Computed values

Calculations on CH7In3O (space group P-1, triclinic) with rVV10 yield a volume of 16.1 A^3/atom. Calculations on As1 Bi1 Tl2 (space group I-42d, tetragonal) (-1.2% equibiaxial strain in (110)) with PET-OMat-S (machine-learned potential) yield a volume of 36.8 A^3/atom. Calculations on Ba1 Ga6 Ir1 (space group P4/mmm, tetragonal) with SevenNet-0 (machine-learned potential) yield a volume of 20.7 A^3/atom. With MACE-MPA-0 (machine-learned potential), we obtain for As1 B4 N2 P1 (space group Cm, monoclinic) a volume of 9.5 A^3/atom. With DFT-PBEsol, we obtain for Ni1 Pt2 Y1 (space group P4/mmm, tetragonal) a volume of 15.8 A^3/atom. With DFT-PBEsol, we obtain for Ag8 Ni1 (space group I4/mmm, tetragonal) a volume of 15.9 A^3/atom. Calculations on Al8 C2 O1 S7 (space group Cm, monoclinic) (-0.75% equibiaxial strain in (010)) with DFT-PBEsol yield a volume of 18.1 A^3/atom. Experiment gives unstrained SnO (P4/nmm) a volume of 17.48 Å³/atom (diffraction). With r2SCAN+rVV10, we obtain for tin monoxide (space group I4/m, tetragonal) (-2.4% equibiaxial strain in (100)) a volume of 20.7 A^3/atom.